Within DFT-PBEsol, a sheet of TaMo3Se8 is found to have a calculated band gap E$_{g}$ of 0.00 eV. Within TPSS, HfNiGe (P4/nmm, No. 129) is found to have a DOS within ~0.2 eV of E$_{F}$ of 0.449 states/eV per atom. Within SCAN, Ba$_{2}$ZrTiO$_{6}$ (Fm-3m, No. 225) (external pressure of 15 GPa) is found to have a calculated band gap E$_{g}$ of 2.98 eV. Measurements on Ba2ZrTiO6 (alloy, Pm-3m) at ambient pressure find a band gap of 3.3 eV (diffuse reflectance). TiTaSi$_{4}$ (Amm2, No. 38) was studied in DFT (r2SCAN), where its DOS within ~0.2 eV of E$_{F}$ equals 0.379 states/eV per atom. Within DFT-PBEsol, Al$_{2}$GaSbAs$_{2}$ (Immm, No. 71) (external pressure of 2 GPa) is found to have a V/N of 19.5 Å³/atom. Within DFT-PBEsol, GeHf$_{3}$O$_{8}$ (Immm, No. 71) is found to have an effective mass of electrons of 0.53 m_e. Mn$_{3}$Co$_{3}$S$_{8}$ (R-3m, No. 166) was studied in DFT-PBEsol (remark: doubtful: it includes the strain energy of another functional's geometry), where its ΔH$_{f}$ equals -0.59 eV/atom. Within r²SCAN+rVV10, Ba$_{2}$PbHfO$_{6}$ (P4/mmm, No. 123) (remark: doubtful) is found to have a directional harmonic mean hole mass ⟨1/m$_{h}$*⟩⁻¹ of 1.488 m_e. SiC (P3m1) (+1% uniaxial strain along [0001]) was studied in DFT (r2SCAN), where its calculated band gap E$_{g}$ equals 2.08 eV. Measurements on unstrained SiC (α (hexagonal), P63mc) find a band gap of 3.0 eV. Within DFT-PBE, HfZr$_{3}$Se$_{8}$ (R-3m, No. 166) is found to have a ΔH$_{f}$ of -1.00 eV/atom. ZrNbO4 (P-4m2) (-0.75% biaxial strain in the (001) plane) was studied in DFT (r2SCAN), where its out-of-plane strain normal to (001) equals 0.401 %. Within DFT (LDA), Au$_{3}$Sn (P-6m2, No. 187) (external pressure of 7.5 GPa) is found to have a V/N of 17.6 Å³/atom.